crystal	symmetry	case	measured	theory	remark	result
Ba2AlTe4	P21/m	-	-	PBEsol	-	density of states within about 0.4 eV of the Fermi energy 0.082 states/eV per atom; G_Hill 14.56 GPa; modulus of elasticity (Hill average) 37.30 GPa; isotropic Poisson ratio (VRH) 0.281; longitudinal sound velocity vl (polycrystalline) 2.957 km/s; transverse acoustic velocity vT in polycrystalline form 1.632 km/s
MgZn5CdTe7	Cm	-	-	HSE06	-	avg. NN distance at the Te site (4 neighbors) 2.708 Å
ZrNbRe2	P4/mmm	+1.12% shear strain between [100] and [001]	-	r2SCAN	-	lowest zone-center optical phonon frequency (negative if imaginary) 125.7 cm^-1
HfTaPt4	Cmmm	-	-	PBEsol	-	volume 16.4 Å³ per atom
Mg2SnSiN4	I-42m	at 4 GPa	-	r2SCAN	-	lattice parameter a 4.478 Å; length of lattice vector c 9.402 Å; density ρ 4.429 g/cm3; mean NN distance 1.868 Å; minimum first-shell coordination distance d_min of N 1.756 Å; largest N–ligand distance in the first coordination shell 1.756 Å
Ba3SSe2	P-3m1	-	-	PBEsol	-	volume 33.9 Å³ per atom
Ta3Cr	Pm-3n	on the lattice of Mo3Cr	-	r2SCAN	doubtful: two programs disagree under PBEsol	maximum atom-resolved spin moment 1.915 μB
In3AlP3As	Amm2	+2.4% biaxial strain in the (010) plane	-	r2SCAN	without LO-TO splitting	highest Γ-point phonon frequency 389 cm^-1
strontium titanium trioxide	P21/m	+3% uniaxial strain along [001]	unstrained SrTiO3 (cubic perovskite, Pm-3m): highest zone-centre phonon = 546.1 cm⁻¹ (single crystal, 300 K, FTIR reflectivity)	r2SCAN	without LO-TO splitting	highest Γ-point phonon frequency 844 cm^-1
FrCsPb2F6	Fm-3m	-1.6% biaxial strain in the (111) plane	-	TASK	-	calculated VBM–CBM gap 4.66 eV
2H-CuGaO2	P63/mmc	-	-	r2SCAN	-	G_Hill 66.13 GPa; modulus of elasticity (Hill average) 176.3 GPa; energy relative to the R-3m phase -0.06 meV per atom; isotropic Poisson ratio (VRH) 0.333; longitudinal sound velocity vl (polycrystalline) 6.495 km/s
In2Al3As4Bi	R3m	-	-	PET-OMAD-S (machine-learned potential)	-	bulk modulus 55 GPa